First-principles data

According to PBEsol, W2MoC3 [No. 187] has a computed band gap of 0.00 eV. At the PBE level, delafossite CuInO2 shows a volume of 14.2 Å³/atom. Experiment gives it a volume of 13.60 Å³/atom (diffraction). At the r2SCAN level, CsCl-type SbIn (remark: without LO-TO splitting) shows a top optical phonon of 68 cm-1. In experiments on SbIn (F-43m), the highest zone-centre phonon is 179.5 cm⁻¹ (300 K, THz-TDS and far-FTIR reflectivity). According to PBEsol, AgRh3 [No. 221] has an energy of mixing from Rh and Ag in the Fm-3m structure of 297.8 meV/atom, a shear modulus (Hill average) of 96.73 GPa, a Young's modulus (Hill average) of 255.3 GPa, a highest zone-centre vibration of the computed cell of 230.7 cm⁻¹, a Poisson's ratio (Hill average) of 0.320 and a longitudinal speed of sound in a polycrystal of 5.484 km/s.